At the PBE level, Pb substituting for Ga in zinc-blende GaN in F-43m (1 in 16) shows an a-axis lattice constant of 4.606 Å, an average distance from the impurity site to the 4 nearest atoms of 2.252 Å and a volume change per atom of 3.784 %.
At the PBEsol level, Sc₂GaN₃ in P-3m1, No. 164 (-0.5% biaxial strain in the (0001) plane ({111} of the parent cubic lattice)) shows an a-axis lattice constant of 3.108 Å and a c-axis length of 7.525 Å.
At the PBEsol level, Li₂CuO₂ (lithium cuprate) in C2/m, No. 12 shows an a-axis lattice constant of 4.683 Å, a cell parameter along the b axis of 9.147 Å and a c-axis length of 2.884 Å.
At the PBEsol level, L12 TiPd₃ shows an a-axis lattice constant of 3.866 Å, a crystal density of 10.55 g/cc, an average nearest-neighbour interatomic distance of 2.734 Å and a shortest nearest-neighbor distance of 2.734 Å. In experiments on it, a = 3.82 Å (diffraction).
According to PBEsol, TaWSi₄ in Cmmm, No. 65 has an a-axis lattice constant of 4.569 Å, a cell parameter along the b axis of 7.971 Å and a c-axis length of 4.563 Å.
According to PBEsol, MgZn₂O₃ in P-3m1, No. 164 (+3% biaxial strain in the (0001) plane ({111} of the parent cubic lattice)) has an a-axis lattice constant of 3.102 Å and a c-axis length of 7.179 Å.
According to PBEsol, ordered InP₀.₇₅Sb₀.₂₅ in Amm2, No. 38 has an a-axis lattice constant of 4.265 Å, a cell parameter along the b axis of 8.556 Å and a c-axis length of 12.09 Å.
At the PBE level, aluminum incorporated on the silicon sublattice (Al_Si) (site 4 of 4) in Hf₂TiMoSi₄ in Pm, No. 6 (site fraction 1/16) shows an a-axis lattice constant of 5.112 Å, a cell parameter along the b axis of 3.756 Å, a c-axis length of 6.663 Å, an average distance from the impurity site to the 9 nearest atoms of 2.676 Å and a volume change per atom of 0.672 %.
According to PBEsol, ZrVN2 in P-3m1 (under -4.5% of biaxial strain in the (0001) plane (on the ordered crystal's own axes)) has an a-axis lattice constant of 2.804 Å and a c-axis length of 5.669 Å.
At the r2SCAN level, boron incorporated on the beryllium sublattice (B_Be) in β-beryllia (site fraction 1/16) shows an a-axis lattice constant of 4.648 Å, a c-axis length of 2.689 Å, an average distance from the impurity site to the 4 nearest atoms of 1.513 Å and a volume change per atom of 1.654 %.
At the PBEsol level, Ta substituting for Mo (site 1 of 2) in WMoN2 in P3m1 (25% Ta) shows an a-axis lattice constant of 2.844 Å, a c-axis length of 11.45 Å, an average distance from the impurity site to the 6 nearest atoms of 2.183 Å and a volume change per atom of 0.987 %.
At the PBEsol level, boron substituting for zinc (site 1 of 3) in Mg₂CdZn₃O₆ in No. 156 (substituted fraction x = 1/9) shows an a-axis lattice constant of 3.306 Å, a c-axis length of 15.31 Å, an average distance from the impurity site to the 4 nearest atoms of 1.511 Å and a volume change per atom of -3.677 %.
According to r2SCAN, oxygen incorporated on the sulfur sublattice (O_S) in NbSnS₂ in P6₃/mmc, No. 194 (with 25% oxygen) has an a-axis lattice constant of 3.258 Å, a c-axis length of 16.69 Å, an average distance from the impurity site to the 3 nearest atoms of 2.221 Å and a volume change per atom of -8.758 %.
At the PBEsol level, phosphorus incorporated on the tin sublattice (P_Sn) in ordered Si₀.₅Ge₀.₃₇₅Sn₀.₁₂₅ in P3m1, No. 156 (site fraction 1/4) shows an a-axis lattice constant of 3.957 Å, a c-axis length of 13.10 Å, an average distance from the impurity site to the 4 nearest atoms of 2.415 Å and a volume change per atom of -1.805 %.
According to PBE, HfZrCN in R3m, No. 160 has an a-axis lattice constant of 3.268 Å and a c-axis length of 16.05 Å.
According to r2SCAN, tetragonal YBa₂Cu₃O₆ in P4/mmm, No. 123 has an a-axis lattice constant of 3.848 Å and a c-axis length of 11.92 Å. Experiment gives YBa2Cu3O6 (P4/mmm) a = 3.865, c = 11.852 Å (tetragonal).